{"compound": "Mg4RhAg", "space_group": "P4/mmm", "system": "at 3 GPa", "method": "HSE06", "near-Fermi-level density of states (DOS, window half-width ≈ 0.2 eV) [states/eV per atom]": 0.222}
{"compound": "RbCdAsF6", "space_group": "P312", "method": "PBEsol", "V/N [Å3/atom]": 19.0}
{"compound": "PtNO2F6", "space_group": "Cmmm", "system": "at 3 GPa", "method": "r2SCAN+D3(BJ)", "V/N [Å3/atom]": 11.6}
{"compound": "SrIrPdGa2", "space_group": "No. 119", "method": "PET-OMAD-S (machine-learned potential)", "lowest zone-center optical phonon frequency (negative if imaginary) [1/cm]": 101.8}
{"compound": "ordered Mg0.2Cd0.8S0.4Se0.6", "space_group": "No. 44", "system": "+1.5% (001) biaxial strain", "method": "HSE06", "theoretical Eg [eV]": 1.99}
{"compound": "SnPtS2Se2", "space_group": "No. 12", "system": "-1.6% uniaxial strain parallel to [001]", "method": "PBE0", "theoretical Eg [eV]": 1.76}
{"compound": "MoPAs", "space_group": "No. 36", "method": "r2SCAN+rVV10", "V/N [Å3/atom]": 15.7}
{"compound": "r-BN", "system": "+2% uniaxial strain parallel to [11-20]", "method": "r2SCAN+rVV10", "remark": "doubtful: two programs disagree under rev-vdW-DF2", "lattice thermal conductivity parallel to c (300 K) [W m-1 K-1]": 12.65, "lab value": "unstrained BN (P63/mmc): thermal conductivity = 4.8 W/(m K) (along c, 295 K, time-domain thermoreflectance)"}
{"compound": "rocksalt TiC", "system": "-0.75% uniaxial strain parallel to [001]", "method": "PET-MAD-S 1.6 (machine-learned potential)", "V/N [Å3/atom]": 10.2, "lab value": "unstrained TiC (Fm-3m): volume = 10.13 Å³/atom (diffraction)"}
{"compound": "TaMo2N", "space_group": "No. 12", "method": "rev-vdW-DF2", "lowest zone-center optical phonon frequency (negative if imaginary) [1/cm]": 120.6}
{"compound": "Ti6O", "space_group": "No. 162", "system": "+3.6% uniaxial strain parallel to [0001]", "method": "PET-OMat-S (machine-learned potential)", "V/N [Å3/atom]": 15.6, "lab value": "unstrained Ti6O (P-31m): volume = 15.43 Å³/atom (diffraction)"}
{"compound": "Ti2Al2CN", "space_group": "Imm2", "method": "r2SCAN+SOC", "near-Fermi-level density of states (DOS, window half-width ≈ 0.2 eV) [states/eV per atom]": 0.471}
{"compound": "ordered Mg0.5Hg0.5Te", "space_group": "No. 156", "method": "WC", "lowest zone-center optical phonon frequency (negative if imaginary) [1/cm]": 21.75}
{"compound": "NiGe2", "space_group": "No. 140", "method": "HISS", "near-Fermi-level density of states (DOS, window half-width ≈ 0.2 eV) [states/eV per atom]": 0.298}
{"compound": "In2GaAlAs4", "space_group": "Pm", "method": "HSE06", "mean bond length at the In site for 4-fold coordination [Å]": 2.606, "mean bond length at the Ga site for 4-fold coordination [Å]": 2.508}
{"compound": "VNb2CN2", "space_group": "No. 38", "system": "lattice fixed to that of TaNb2CN2", "method": "HSE06", "near-Fermi-level density of states (DOS, window half-width ≈ 0.2 eV) [states/eV per atom]": 0.408}
{"compound": "Ti3PtN", "space_group": "Pm-3m", "method": "LDA (VWN)", "theoretical Eg [eV]": 0.00}
{"compound": "NaZnBi", "space_group": "P63mc", "method": "r2SCAN", "theoretical Eg [eV]": 0.00}
{"compound": "Rh2Cu3", "space_group": "R-3m", "system": "on the lattice of Au2Cu3", "method": "PBEsol", "near-Fermi-level density of states (DOS, window half-width ≈ 0.2 eV) [states/eV per atom]": 1.178, "DOS spin polarization near EF [%]": -50.22, "maximum spin magnetic moment on a single atom [μB]": 0.805, "Drude ħω_p (rms average over x, y and z) [eV]": 4.258, "in-plane Drude plasma frequency [eV]": 4.107, "Drude ħω_p (c-axis component) [eV]": 4.546}
{"compound": "TaW2Mo5", "space_group": "No. 139", "method": "r2SCAN", "near-Fermi-level density of states (DOS, window half-width ≈ 0.2 eV) [states/eV per atom]": 0.503}
{"compound": "IrAsTe", "space_group": "No. 31", "method": "r2SCAN", "a [Å]": 3.941, "b-axis lattice constant [Å]": 5.067, "cell parameter along the c axis [Å]": 6.211, "density [g/cm^3]": 10.57, "average nearest-neighbor distance [Å]": 2.532, "lab value": "IrAsTe (pyrite-type derivative): density = 11.19 g/cm³ (298 K, X-ray density)"}
{"compound": "CsKCaH4", "space_group": "I4mm", "method": "r2SCAN", "V/N [Å3/atom]": 21.6}
{"compound": "Ti4InSnC2", "space_group": "No. 187", "system": "lattice fixed to that of Ti4InAlC2", "method": "r2SCAN", "average nearest-neighbor distance [Å]": 2.320, "⟨d⟩ from the Sn site to its 12 NNs [Å]": 3.013}
{"compound": "CrAu2", "space_group": "No. 69", "method": "PBEsol", "magnetization M [μB per atom]": 0.00}